Computed values

With r2SCAN meta-GGA, we obtain for Ag2PtF6 (P-31m) a theoretical density of 6.58 g/cm3, a decomposition energy (negative if stable) of -62 meV atom⁻¹ and an atomisation energy per atom of 3.31 eV per atom.

Calculations on Hf2TaMn3 (P-3m1) (double counting: fixed, bands: r2scan, kelvin: 600) with r²SCAN+DMFT at 600 K with a fixed double counting yield a sensitivity of the electrical resistivity to a factor-of-ten decrease in the assumed scattering rate of 84 %.

With r2SCAN meta-GGA, we obtain for tetragonal ScTi2N3 (scandium titanium nitride) (I4/mmm, tetragonal) an enthalpy of formation of -1.98 eV per atom.

Calculations on orthorhombic Sc2NiSi (scandium nickel silicide) (Amm2, orthorhombic) with Meep, on r²SCAN yield an extinction ratio of the wire grid at 248 nm of 24.8 dB and a transmittance of the wire-grid polariser at a wavelength of 248 nm of 44 %.

With r²SCAN+D4, we obtain for orthorhombic S3Sb4 (Pnma, orthorhombic) an enthalpy of formation of -0.15 eV per atom.

Calculations on tetragonal Ba3Hf2O7 (barium hafnium oxide) (I4/mmm, tetragonal) with r²SCAN, of the electrons alone, at long wavelengths yield a birefringence of 0.012 and a n of 2.040.

With HSEsol, we obtain for cubic Mg3ZnTe4 (magnesium zinc telluride) (P-43m, cubic) a net magnetization of 0.00 Bohr magnetons per atom.

With r2SCAN meta-GGA, we obtain for the (001) surface plane of tetragonal Cs4PaO5 (cesium protactinium oxide) (I4, tetragonal) a surface energy of 0.28 J/m².

With r²SCAN+rVV10, we obtain for the (332) surface plane of tetragonal Th2Hg intermetallic (I4/mcm, tetragonal) a vacuum work function of 3.61 eV.

Calculations on LiMg2GaSe4 (Pmn21) (temperature: 900, bands: hse06, carriers: holes, doping: 19) with AMSET without the carriers' screening of phonons (r²SCAN's bands fitted to HSE06's, with spin-orbit coupling) yield a hole mobility at 900 K (AMSET) of 2 cm² V⁻¹ s⁻¹, a μh (AMSET, 900 K, second-best axis) of 2 cm² V⁻¹ s⁻¹, a relative contribution of polar optical phonons to hole scattering in the pure crystal at 900 K of 93 %, a Fröhlich scattering rate for holes in the pristine material at 900 K of 449.2 per ps, a hole mobility at p = 10¹⁹ cm⁻³ and 900 K (AMSET) of 2 cm² V⁻¹ s⁻¹ and a p-type conductivity at p = 10¹⁹ cm⁻³ and 900 K (AMSET) of 3 S/cm.

Calculations on orthorhombic SrV2O5 (strontium vanadium oxide) (Pmmn, orthorhombic) with Boltzmann equation in r²SCAN+U yield a proportion of κ_lat due to intermode phonon tunnelling at 300 K (Boltzmann transport, r²SCAN+U) of 3.51 % and a mean fractional phonon linewidth ⟨Γ/ω⟩ at T = 300 K from r²SCAN+U of 1.5 %.

With r2SCAN meta-GGA, we obtain for the (11-1) surface of Sr2CaGe2N2 (P21/m) a surface energy of 0.79 J/m².

With r2SCAN meta-GGA, we obtain for hexagonal Li4MgGa intermetallic (P6/mmm, hexagonal) a theoretical density of 1.96 g/cm3, a decomposition energy (negative if stable) of 1 meV atom⁻¹, an atomisation energy per atom of 1.99 eV per atom and a Fermi-level density of states of 0.36 per eV per atom.

With anisotropic Eliashberg theory in r²SCAN, we obtain for Zr2Mo2C3 (C2/m) a superconducting transition temperature from anisotropic Eliashberg theory with the r2SCAN functional of 2.0 K.

With r2SCAN meta-GGA, we obtain for the (110) surface plane of monoclinic LaVN3 (lanthanum vanadium nitride) (C2/m, monoclinic) a surface energy of 0.95 J/m².

Calculations on orthorhombic AuGeTe (Pmn21, orthorhombic) with r2SCAN meta-GGA yield a width of the transparency window above the lowest plasmon of 0.00 eV, a spectral width of the hyperbolic region of 0.56 eV, a chroma in the L*a*b* color space of 3, a L* of 78, a CIE a* of -3 and a b* color value (+ yellow, − blue) of 0.0.

Calculations on Li2EuSiS4 (I-42m) with r2SCAN meta-GGA yield a K0 of 47 GPa.

Calculations on Hf2CoCuGe2 (P21/m) with r2SCAN meta-GGA yield a maximum local moment m_max of 0.68 Bohr magnetons, a magnetic polarization J of 0.00 T, an absolute DOS spin polarization at EF of 0.00 % and an energy of the lowest non-ferromagnetic order relative to the ferromagnetic state of -7 meV per magnetic atom.

Calculations on the (101) surface of Ni3Cu13 (Amm2) (no spin) with r2SCAN meta-GGA yield a surface energy of 1.75 J/m².

With r2SCAN meta-GGA, we obtain for the (001) surface of Zn3Sn2O7 (Cmc21) (remark: may be polar) a surface energy of 1.50 J/m².

With r2SCAN meta-GGA, we obtain for MgAs2 (I4122) a net magnetization of 0.00 Bohr magnetons per atom.

Calculations on the (011) surface plane of orthorhombic BaIn2Te4 (barium indium telluride) (Cccm, orthorhombic) with r²SCAN+rVV10 yield a surface energy of 0.31 J/m².

With r2SCAN meta-GGA, we obtain for chalcopyrite As2CdSi a static k value of 13.9.

With HSE06 hybrid DFT, we obtain for cubic Sr2YTaO6 (strontium yttrium tantalum oxide) (Fm-3m, cubic) a calculated Eg (direct) of 5.05 eV. Experimentally, Sr2YTaO6 (P21/c) has a band gap of 4.7 eV (powder, diffuse reflectance).

With r²SCAN+rVV10, we obtain for monoclinic HfW2O8 (hafnium tungsten oxide) (C2/c, monoclinic) an enthalpy of formation of -2.72 eV per atom.

Calculations on tetragonal MgTi4Co5 intermetallic (P4/mmm, tetragonal) with r2SCAN meta-GGA (remark: the magnetic order is undecided) yield a net magnetization of 0.33 Bohr magnetons per atom.

With r²SCAN, harmonic, we obtain for SmAg2Ge2 (I4/mmm) a minimum optical phonon frequency at q = 0 (r2SCAN, imaginary given as negative) of 70 1/cm, an ω_max(Γ) (r2SCAN, no LO-TO splitting) of 272 1/cm, a lowest wavenumber of the cell-doubling phonons calculated with r2SCAN (negative if imaginary) of 48 1/cm, a r²SCAN minimum phonon frequency (negative if imaginary, otherwise set to 0) of 0 1/cm, an ω_max (r2SCAN) of 272 1/cm and a first moment of the normalized r2SCAN phonon density of states of 123 1/cm.

With HSE06, with r²SCAN's spin-orbit correction, we obtain for monoclinic Rb2Nb3Cl9 (rubidium niobium chloride) (C2/m, monoclinic) a calculated bandgap of the photodiode absorber of 1.53 eV.

Calculations on trigonal Pb2La4I3 (lead lanthanum iodide) (P-3m1, trigonal) with rev-vdW-DF2 yield an enthalpy of formation of -1.05 eV per atom.

With G0W0@r²SCAN (with r²SCAN's spin-orbit coupling added), we obtain for tetragonal MgCd4Se5 (magnesium cadmium selenide) (I-4, tetragonal) a minimum vertical band gap from one-shot GW with spin-orbit coupling of 2.13 eV and a calculated difference between the direct and fundamental band gaps (G0W0+SOC) of 0.00 eV.

With r2SCAN meta-GGA, we obtain for monoclinic La3Pt4In7 intermetallic (C2/m, monoclinic) a spectral width of the hyperbolic region of 0.00 eV, a chroma in the L*a*b* color space of 9, a L* of 81, a CIE a* of 0.00, a b* color value (+ yellow, − blue) of 9 and a lowest plasma energy ħω_p over all polarisations of 2.30 eV.

Calculations on the (102) surface plane of tetragonal SrCu4Si3 (strontium copper silicide) (P4/mmm, tetragonal) with r2SCAN meta-GGA yield a vacuum work function of 3.81 eV.